First-principles data

DFT (PBE) gives BrNNa4 [P-6m2, hexagonal] (on the lattice of Na4NCl) (remark: without LO-TO splitting) a highest phonon wavenumber at q = 0 (without LO–TO splitting) of 335 cm^-1.
PET-OMat-S (machine-learned potential) gives ordered Cd0.5Hg0.5Te [R3m, rhombohedral] (remark: without LO-TO splitting) a highest phonon wavenumber at q = 0 (without LO–TO splitting) of 131 cm^-1.
DFT-LDA gives rock-salt ClCs [Fm-3m, cubic] (remark: without LO-TO splitting) a highest phonon wavenumber at q = 0 (without LO–TO splitting) of 114 cm^-1. Experimentally, ClCs (Pm-3m) has a highest zone-centre phonon of 101 cm⁻¹ (film, far-infrared transmission).
rev-vdW-DF2 predicts that orthorhombic Se2Si (-1.5% biaxial strain in the (100) plane) (remark: without LO-TO splitting) has a highest phonon wavenumber at q = 0 (without LO–TO splitting) of 490 cm^-1. Measurements on unstrained Se2Si (bulk chain structure of edge-sharing tetrahedra, Ibam) find a highest zone-centre phonon of 515 cm⁻¹ (Raman).
DFT (PBE) predicts that ordered Ge0.375Si0.625 [Cmm2, orthorhombic] (at 2 GPa) (remark: without LO-TO splitting) has a highest phonon wavenumber at q = 0 (without LO–TO splitting) of 486 cm^-1.
DFT (PBEsol) gives LiScS2 [R-3m] (-1% biaxial strain in the (0001) plane) (remark: without LO-TO splitting) a highest phonon wavenumber at q = 0 (without LO–TO splitting) of 372 cm^-1.
DFT (PBEsol) predicts that Hg2O7Ta2 [Fd-3m, cubic] (remark: without LO-TO splitting) has a highest phonon wavenumber at q = 0 (without LO–TO splitting) of 894 cm^-1.
r2SCAN+rVV10 gives Br2Cr [C2/m, monoclinic] (remark: not the ground state; without LO-TO splitting) a highest phonon wavenumber at q = 0 (without LO–TO splitting) of 272 cm^-1.
r2SCAN meta-GGA gives RuNi [P4/mmm] (remark: without LO-TO splitting) a highest phonon wavenumber at q = 0 (without LO–TO splitting) of 238 cm^-1.
PBE+D3(BJ) predicts that Ga2In2SSe3 [P3m1, trigonal] (-3% uniaxial strain along [11-20], other dimensions held) (remark: without LO-TO splitting) has a highest phonon wavenumber at q = 0 (without LO–TO splitting) of 302 cm^-1.
WC predicts that C11b HfPd2 (+2.4% biaxial strain in the (001) plane) (remark: without LO-TO splitting) has a highest phonon wavenumber at q = 0 (without LO–TO splitting) of 191 cm^-1.
SevenNet-l3i5 (machine-learned potential) gives BiCuO3Sr [Cmcm, orthorhombic] (remark: without LO-TO splitting) a highest phonon wavenumber at q = 0 (without LO–TO splitting) of 425 cm^-1.